Cd1 Ni3 S4 [Pm-3n] by r²SCAN → formation energy -0.33 eV per atom
F3 Na4 O2 Sc1 [C2/m] by r²SCAN → density 3.15 g/cm³, energy above competing phases 71 meV/atom, cohesive energy 4.61 eV/atom
Li2Mn2O3 [I-4m2], start: HSE06 by spin-polarised G0W0@HSE06 (with PBE+U's spin-orbit coupling added) → band gap by G0W0 from HSE06 with spin-orbit coupling 3.80 eV, splitting of the conduction edge between the spins by G0W0 from HSE06 with spin-orbit coupling 0.00 eV, margin from the conduction edge up to the lowest empty d level by G0W0 from HSE06 with spin-orbit coupling 2.11 eV
Ag2 O6 Os1 Ru1 [Imma] by r²SCAN → largest atomic moment 1.22 μB, magnetisation 0.01 T, size of the spin polarisation at Fermi level 72 %
Cs2BaGe4 [I-42m] by r²SCAN → formation energy -0.21 eV per atom
defect chalcopyrite HgGa2Te4, start: r²SCAN by G0W0@r2SCAN → least direct gap by G0W0 from r2SCAN 1.70 eV, excess of the least direct gap over the band gap by G0W0 from r2SCAN 0.00 eV
Al1 K1 O8 Si3 [P3], compare: structure by DFT-LDA → volume in LDA 13.89 Å³ per atom, formation energy in LDA -3.100 eV per atom [measured: Al1 K1 O8 Si3 (K-feldspar): formation enthalpy -3971 kJ/mol]
NaCaF3 [Im-3] by r²SCAN → calculated band gap 7.05 eV
L21 Rh2MnPb by r²SCAN → largest atomic moment 4.08 μB, magnetisation 0.91 T, size of the spin polarisation at Fermi level 58 % [measured: saturation moment per atom 1.03 μB (L2_1)]
F7 Tl1 V2 [P-1] by r2SCAN+rVV10 → formation energy -3.04 eV per atom
Ag1 In2 Li1 S4 [Pc] by HSE → calculated least direct gap 2.44 eV
Cs3Ta2Te6 [Cm] by r²SCAN → formation energy -0.83 eV per atom
Co2 Pd2 W1 [C2/m] by r²SCAN → largest atomic moment 1.87 μB, magnetisation 0.00 T, size of the spin polarisation at Fermi level 0.0 %, lead of parallel spins over the best other order -27 meV per magnetic atom
Cs2 S1 [Fm-3m] by GGA-PBE → density 3.56 g/cm³, cohesive energy 2.52 eV/atom [measured: Cs2 S1 (Pnma): density 4.15 g/cm³ (pycnometric), cohesive energy 191 kcal/mol (298 K)]
Cs1 Cu2 I3 [Cmcm] by r²SCAN → density 4.96 g/cm³, energy above competing phases 1 meV/atom, cohesive energy 2.78 eV/atom [measured: density 5.01 g/cm³ (single crystal)]
Bi1 Cr1 O3 [Cmcm] by r2SCAN+U → volume 11.9 Å³ per atom [measured: Bi1 Cr1 O3 (C2/c): volume 11.79 Å³/atom (130 K, diffraction)]
Rh3Ga [I4/mmm] by GGA-PBE → volume 14.1 Å³ per atom
Cl12 Li2 Mn3 V2 [P312] by GGA-PBE → formation energy -1.23 eV per atom
As1 Na1 S2 [P21/c], start: r²SCAN by GW (G0W0@r2SCAN) → calculated band gap 2.52 eV [measured: band gap 2.23 eV]
Cd1 Ga1 In1 S4 [R3m] by HSE06+D3 → calculated least direct gap 1.45 eV, density 4.52 g/cm³, energy above competing phases 92 meV/atom [measured: Cd1 Ga1 In1 S4 (phase not stated): smallest direct gap 2.85 eV (single crystal, 77 K, optical absorption edge); Cd1 Ga1 In1 S4 (trigonal): density 4.455 g/cm³ (calculated from X-ray cell)]
K1 Na2 Sb3 Zn3 [P-6m2] by HSE → calculated band gap 1.40 eV
Sr2BN2I [P-6m2] by r2SCAN+rVV10 → electron mass in the lightest direction 0.40 mₑ, electron mass in the heaviest direction 0.42 mₑ, density-of-states mass of the electrons 0.40 mₑ, electrons' distance to the next band at their edge 1.68 eV, electrons' least distance to the next band, among the states near their edge 1.60 eV, hole mass in the lightest direction 4.28 mₑ
S2 Si1 [P3121] by rev-vdW-DF2 → strongest Raman line above 50 cm⁻¹ 291 cm⁻¹, highest vibration at Γ, without the longitudinal shift 524 cm⁻¹ [measured: S2 Si1 (bulk chain structure of edge-sharing tetrahedra, Ibam): highest zone-centre phonon 630 cm⁻¹ (Raman)]
Ge2 Pa1 Si1 [P42/mmc] by r²SCAN → formation energy -0.37 eV per atom